First-principles data

Task: estimate the DFT-PBE result for a (100)-oriented As2 Ga2 Hf1 Ti1 surface [C2] (8.9 Å slab).
Answer: electronic density of states near the Fermi level (within about 0.2 eV) 0.606 states/eV per atom

Q: What does rev-vdW-DF2 give for a (010)-oriented C1 N2 Ta3 surface [Amm2] (13.7 Å slab)?
A: The calculated bandgap energy is 0.00 eV.

Q: What does PBE+D3(BJ) give for Li1 N3 Na2 O6 [Imm2] (remark: doubtful: the cell and its end members may not have kept one structure)?
A: The enthalpy of mixing ΔH_mix from the Imm2 end members NaNO2 and LiNO2 is 11.12 meV/atom.

Task: estimate the MACE-MPA-0 (machine-learned potential) result for As1 Nb1 P1 Ta1 [Imm2].
Answer: Hill shear modulus 112.6 GPa and Hill-averaged Young's modulus 284.8 GPa

Q: What does WC give for a (11-20)-oriented Al2 As1 Sb1 surface [R3m] (14.6 Å slab)?
A: The VBM depth below vacuum is 4.81 eV.

Task: estimate the DFT-PBE result for Cl1 Cs1 O3 [R3m].
Answer: V/N 21.6 Å3/atom
Measurements on Cl1 Cs1 O3 (R3m) find a volume of 19.67 Å³/atom (298 K, diffraction).

Task: estimate the PBE+D3(BJ) result for a 2D sheet of S3 Se1 Sn1 Ti1 [Pm] (2L).
Answer: cleavage energy 0.41 J/m^2

Q: What does DFT-r2SCAN give for Na9 P2 Sb1 [Immm]?
A: The hole effective mass (harmonic mean over directions) is 0.349 mₑ.

Q: What does DFT-PBE give for an iron dopant on a nickel site (Fe_{Ni}) in MnP-type NiSi [Pnma] (sublattice concentration 1/16)?
A: The a is 5.207 angstrom, the cell length b is 3.298 angstrom, the cell parameter along the c axis is 5.686 angstrom, the average of the 10 shortest interatomic distances from the doping site is 2.477 angstrom and the change in average atomic volume is -0.095 %.

Task: estimate the DFT-PBEsol result for an antimony dopant on a silicon site (Sb_{Si}) (site 1 of 2) in Ge1 O8 Si3 [Cmmm] (sublattice concentration 1/6).
Answer: calculated widest DOS gap near the Fermi level E_F 1.950 eV and calculated HOMO-LUMO gap 0.000 eV

Q: What does DFT-r2SCAN give for a chlorine dopant on an oxygen site (Cl_{O}) in rutile GeO2 [P42/mnm] (sublattice concentration 1/16)?
A: The a is 4.548 angstrom, the cell parameter along the c axis is 2.947 angstrom, the average of the 3 shortest interatomic distances from the doping site is 2.275 angstrom and the change in average atomic volume is 8.610 %.

Task: estimate the DFT-PBE result for a (100)-oriented Al1 As2 Ga2 Sb1 surface [I-4m2] (6.3 Å slab).
Answer: γ_surf 0.59 J/m^2

Q: What does DFT (LDA) give for the (010) surface of PtPdSi2 [Pmn21] (16.6 Å film)?
A: The average nearest-neighbor distance ⟨d_NN⟩ is 2.398 angstrom, the distance between the top and bottom atomic planes of the slab is 15.57 angstrom and the smallest interatomic separation is 2.352 angstrom.

Task: estimate the DFT (LDA) result for Cu3 Ni2 [C2/m].
Answer: calculated bandgap energy 0.00 eV

Q: What does PBE+D3(BJ) give for Bi1 S3 Sb3 Te3 [Cm]?
A: The hole effective mass (harmonic mean over directions) is 0.419 mₑ.

Q: What does rev-vdW-DF2 give for a neutral missing zirconium atom (v_{Zr}) in W2 Zr1 [Fd-3m] (24-atom supercell)?
A: The electronic density of states near the Fermi level (within about 0.4 eV) is 0.757 states/eV per atom.

Q: What does r2SCAN+D3(BJ) give for a (11-20)-oriented Ga1 In1 N1 Sb1 surface [R3m] (9.7 Å slab)?
A: The electronic density of states near the Fermi level (within about 0.2 eV) is 0.092 states/eV per atom.

Task: estimate the DFT-r2SCAN result for a neutral Ga vacancy in GaAl3O6 [R3] (40-atom cell).
Answer: mean outward displacement of first-shell atoms from the defect site 0.130 angstrom and greatest distance moved by any host atom 0.267 angstrom

Q: What does MACE-MPA-0 (machine-learned potential) give for a sheet of SnO [Pmn21] (1 layer) (remark: doubtful: it includes the strain energy of another functional's geometry)?
A: The E_f is -1.30 eV atom⁻¹.

Q: What does PBE+D3(BJ) give for a 2D sheet of Bi4 S1 Se5 [Pm] (2L)?
A: The average nearest-neighbor distance ⟨d_NN⟩ is 2.861 angstrom, the distance between the outermost atomic planes is 16.56 angstrom and the average interlayer distance d is 9.497 angstrom.

Q: What does DFT (LDA) give for V3IrO8 [P2/m]?
A: The mean interatomic distance between vanadium and its 6 nearest neighbouring atoms is 1.896 angstrom.

Q: What does DFT-PBE give for Al1 In3 P4 [Amm2]?
A: The V/N is 24.9 Å3/atom.

Task: estimate the DFT-PBE result for a (010)-oriented Ba1 Mg2 Sr1 surface [Cm] (8.1 Å slab).
Answer: γ_surf 0.47 J/m^2

Task: estimate the DFT-PBE result for a (010)-oriented C5 Hf2 Ta3 surface [Immm] (9.0 Å slab).
Answer: work function Φ 3.72 eV